Calculated properties

We ran SevenNet-l3i5 (machine-learned potential) on CoFeMn$_2$Ni$_2$ [P3m1, No. 156] and found that its mean atomic volume is 12 Å^3/atom.

We ran LDA (VWN) on Au$_3$In$_2$ [Fddd, No. 70] and found that its density of states within about 0.2 eV of the Fermi energy is 0.308 states/eV per atom.

When AlIr$_6$Zr [P4/mmm, No. 123] (ε_[001] = +1%, uniaxial) is calculated with WC, the density of states within about 0.2 eV of the Fermi energy is 0.874 states/eV per atom.

We ran PET-OMat-S (machine-learned potential) on AgAu$_2$Pd$_2$Zn$_2$ [C2/m, No. 12] and found that its softest optical mode frequency at q = 0 (negative if unstable) is 61.25 cm^-1.

We ran DFT (r2SCAN) on AgCuF$_2$S$_2$Sr$_2$ [P$\bar{4}$m2, No. 115] and found that its conduction-band effective mass is 0.37 m₀.

When RbLiHfF6 [P312] is calculated with vdW-DF-C09, the conduction-band effective mass is 0.59 m₀.

We ran DFT (PBEsol) on FePtRuV [Pmmm, No. 47] (remark: doubtful) and found that its mean atomic volume is 13 Å^3/atom.

We ran AM05 on HfSiO4 [F-43m] and found that its mean atomic volume is 23 Å^3/atom. In experiments on HfSiO4 (I41/amd), the volume is 10.73 Å³/atom (diffraction).

When CrF$_6$Mo [R$\bar{3}$, No. 148] is calculated with DFT (PBEsol), the computed energy gap is 0.7 eV.

When CdCu$_2$S$_3$SiTe [Cm, No. 8] is calculated with hybrid DFT (HSE06), the formation energy from the elements is -0.5 eV per atom.

When Ge$_2$LaMnPt [I$\bar{4}$m2, No. 119] is calculated with hybrid DFT (HSE06), the density of states within about 0.4 eV of the Fermi energy is 0.265 states/eV per atom and the highest spin magnetic moment among all atomic sites is 4.154 Bohr magnetons.

We ran PET-OMat-S (machine-learned potential) on MnPd$_7$ [R$\bar{3}$m, No. 166] and found that its G$_{VRH}$ is 46.03 GPa, its Hill-averaged Young's modulus is 124.8 GPa, its Poisson's ratio (Voigt–Reuss–Hill average) is 0.356, its v$_L$ (polycrystal) is 4.345 km s⁻¹, its isotropic aggregate V$_S$ is 2.054 km s⁻¹ and its Debye temperature from elastic constants is 277.7 K.

When CoPtNi [P3m1] is calculated with DFT (r2SCAN), the density of states within about 0.2 eV of the Fermi energy is 0.978 states/eV per atom, the mean Fermi speed is 3.780 10⁵ m/s, the spin polarization P close to the Fermi level is -69.03 % and the highest spin magnetic moment among all atomic sites is 2.010 Bohr magnetons.

We ran GW (G0W0 from HSE06) on Cd2Zn4S5Te [P3] (-4.5% biaxial strain in the (0001) plane, other dimensions held) and found that its computed energy gap is 3.2 eV.

We ran DFT (PBEsol) on Co$_2$MgSi$_2$Zn$_3$ [P3m1, No. 156] and found that its computed energy gap is 0.0 eV.

We ran r²SCAN+D3(BJ) on S$_3$Sb [P$\bar{1}$, No. 2] and found that its theoretical density is 3.333 g cm⁻³, its average nearest-neighbor distance is 2.227 Å, its unit-cell edge length a is 4.509 Å, its b is 5.449 Å, its lattice parameter c is 8.906 Å and its avg. NN distance at the Sb site (8 neighbors) is 3.057 Å.